Mo₇Co₆ (space group R3̄m), +3% uniaxial strain along [1-100] | EAM (force field) | mean atomic volume 14 Å^3/atom
Rb₆Fe₂O₅ (space group Cm) | PBEsol | mean atomic volume 22 Å^3/atom
Hf4TiAl3 (space group Fmmm), +1.5% biaxial strain in the (001) plane | CHGNet 0.3.0 (machine-learned potential) | mean atomic volume 19 Å^3/atom
PtPdPb₄ (space group P4/mmm) | PET-OMat-S (machine-learned potential) | mean atomic volume 27 Å^3/atom
Pd2CdIn5 (space group Amm2) | PET-OMAD-S (machine-learned potential) (remark: doubtful: it relaxed to a cell whose proportions differ from the given one's by over 8%) | mean atomic volume 21 Å^3/atom
InAlBAs₃ (space group Pm), Pm order with 56% unlike pairs | r2SCAN | mean atomic volume 21 Å^3/atom
Zr5Ti3Co2Ag6 (space group I4mm), at 5 GPa | PBEsol | mean atomic volume 17 Å^3/atom
BaAg₂SiO₃Se (space group Cmm2), -1% biaxial strain in the (100) plane | HSE06 | mean atomic volume 18 Å^3/atom
ThSi2-type yttrium disilicide, +2.4% biaxial strain in the (001) plane | PET-OMat-S (machine-learned potential) | mean atomic volume 19 Å^3/atom [measured: unstrained YSi2 (P6/mmm): volume = 17.71 Å³/atom (diffraction)]
SiSn (space group I4̄m2) | LDA | mean atomic volume 21 Å^3/atom
B₅AlN₄P₂ (space group R3), +1% biaxial strain in the (0001) plane | rSCAN | mean atomic volume 9 Å^3/atom
In₃Al₂N₄Sb (space group R3m), at 1.5 GPa | r2SCAN | mean atomic volume 16 Å^3/atom
AgLi2PSe4 (space group I-42m) | SCAN0 | mean atomic volume 23 Å^3/atom
orthorhombic copper germanium selenide (space group Imm2), +2.25% uniaxial strain along [010] | PBEsol | mean atomic volume 21 Å^3/atom [measured: unstrained Cu2GeSe3 (Cc): volume = 21.48 Å³/atom (293 K, diffraction)]
MnSbS₂Br (space group C2/m), -1% biaxial strain in the (001) plane | MACE-MPA-0 (machine-learned potential) | mean atomic volume 24 Å^3/atom [measured: unstrained MnSbS2Br (C2/m): volume = 23.38 Å³/atom (diffraction)]
monoclinic gallium(III) selenide, -0.5% uniaxial strain along [010] | HSE06 | mean atomic volume 25 Å^3/atom [measured: unstrained Ga2Se3 (Cc): volume = 24.56 Å³/atom (diffraction)]